DFT results

GGA-PBEsol predicts that Ba6HfO8 (Fm-3m) (at 2 GPa) has a lowest optical phonon at the zone centre (negative if imaginary) of 22.79 cm⁻¹, a mean electronic relative permittivity of 4.005, a long-wavelength refractive index (mean over directions) of 2.001 and a birefringence (extraordinary less ordinary index) of 0.000.

HSE predicts that AlGa$_{4}$P$_{3}$As$_{2}$ (R3m, rhombohedral) has a calculated band gap of 1.97 eV.

r²SCAN gives ZrSnCl$_{6}$ (R$\bar{3}$, rhombohedral) (ε_[0001] = +0.8%, uniaxial) an energy relative to the unstrained cell of 0.126 meV/atom and a uniaxial stress, positive in tension of 0.182 GPa.

HSE gives Li3Cl2At (Imm2) a mean electron effective mass of 0.39 m_e.

HSE gives Al$_{2}$PdNi$_{3}$Mg$_{2}$ (I4mm, tetragonal) a volume of 13.4 Å³/atom.

r²SCAN gives RhPt (I41/amd) a density of states within about 0.2 eV of the Fermi level of 1.656 states/eV per atom and a mean Fermi velocity of 3.796 10⁵ m/s.

rVV10 predicts that SbInSe$_{2}$Te (Cm, monoclinic) (remark: without LO-TO splitting) has a highest zone-center phonon frequency of 181 cm-1.

GGA-PBEsol gives SrClBr (R$\bar{3}$m, rhombohedral) (-0.5% equibiaxial strain in (11$\bar{2}$0)) a lowest optical phonon at the zone centre (negative if imaginary) of 59.29 cm⁻¹, a mean electronic relative permittivity of 3.230 and a long-wavelength refractive index (mean over directions) of 1.797.

In the lab, InSb (F-43m) shows a volume of 34.12 Å³/atom (diffraction). GGA-PBEsol predicts that indium antimonide (P4/nmm, tetragonal) has a volume of 27.5 Å³/atom.

r2SCAN+D3(BJ)-ATM predicts that HgMg$_{5}$O$_{6}$ (C2/m, monoclinic) has a calculated band gap of 2.16 eV.

MS2 predicts that VMo (Pm$\bar{3}$m, cubic) has a volume of 14.3 Å³/atom.

HSE predicts that LiClF$_{2}$ (R$\bar{3}$m, rhombohedral) has a calculated smallest direct gap of 3.444 eV.

When BTaO4 (I41/amd) is measured, the volume is 8.82 Å³/atom (diffraction). MACE-MPA-0 (machine-learned potential) gives BTaO$_{4}$ (F$\bar{4}$3m, cubic) a volume of 18.9 Å³/atom.

GGA-PBEsol gives IrNaS$_{2}$ (P$\bar{3}$m1, trigonal) a mean electron effective mass of 0.37 m_e.

GGA-PBEsol gives Ti$_{6}$Zr$_{3}$CN$_{2}$ (C2/m, monoclinic) (+2.4% equibiaxial strain in (001)) (remark: without LO-TO splitting) a highest zone-center phonon frequency of 655 cm-1.

HSE gives CuNbTaHf (F$\bar{4}$3m, cubic) (remark: without LO-TO splitting) a highest zone-center phonon frequency of 206 cm-1.

LDA predicts that Li2RuIn (F-43m) has an elastic constant C44 of 56.46 GPa and a Poisson's ratio (Hill average) of 0.349.

r²SCAN gives Al$_{2}$In$_{5}$P$_{4}$As$_{3}$ (R3m, rhombohedral) a mean electron effective mass of 0.09 m_e.

LDA gives Pt$_{2}$Ta$_{5}$ (I4/mmm, tetragonal) a density of states within about 0.2 eV of the Fermi level of 0.853 states/eV per atom.

r²SCAN predicts that CuMo$_{2}$ (I4/mmm, tetragonal) has a phonon-limited resistivity at 300 K of 55.1 μΩ cm.

HSE gives TaTiC2 (Pmmn) a formation energy of -0.94 eV/atom.

rVV10 predicts that Bi$_{2}$ScSbSe$_{2}$Te$_{4}$ (Pm, monoclinic) has a mean electron effective mass of 0.27 m_e.

r²SCAN predicts that Ba5Ta4O15 (P-3m1) (+1.6% uniaxial strain along [1-100], other dimensions held) (remark: without LO-TO splitting) has a highest zone-center phonon frequency of 854 cm-1.

r2SCAN+D3(BJ) predicts that Ga$_{4}$SeS$_{5}$ (Cm, monoclinic) has a mean electron effective mass of 0.28 m_e.